EuIn2As2 (P63/mmc): calculated and measured properties

### Lattice constant a
| source | value | notes |
|---|---|---|
| r2SCAN+rVV10 | 4.216 Å | calculated |
| HSE06+D3 | 4.169 Å | calculated |
| PBEsol | 4.21 Å | calculated |
| PBE0 | 4.235 Å | calculated |
| PBE | 4.282 Å | calculated |
| HSEsol | 4.195 Å | calculated |
| HSE06 | 4.24 Å | calculated |
| r2SCAN+D4 | 4.222 Å | calculated |
| r2SCAN+D3 | 4.214 Å | calculated |
| r2SCAN | 4.238 Å | calculated |
| r2SCAN0 | 4.218 Å | calculated |
| PBE+U | 4.292 Å | calculated |
| revPBE | 4.32 Å | calculated |
| LDA | 4.171 Å | calculated |
| expt. | 4.205 Å | hexagonal |
| expt. | 4.207 Å | 90 K, diffraction |
| expt. | 4.207 Å | hexagonal, single crystal, 150 K, single-crystal X-ray diffraction |
| expt. | 4.207 Å | single crystal, single-crystal X-ray diffraction |

### Density
| source | value | notes |
|---|---|---|
| r2SCAN+rVV10 | 6.45 g/cm³ | calculated |
| PBEsol | 6.567 g/cm³ | calculated |
| expt. | 6.438 g/cm³ | hexagonal, single crystal, 90 K, calculated from X-ray cell |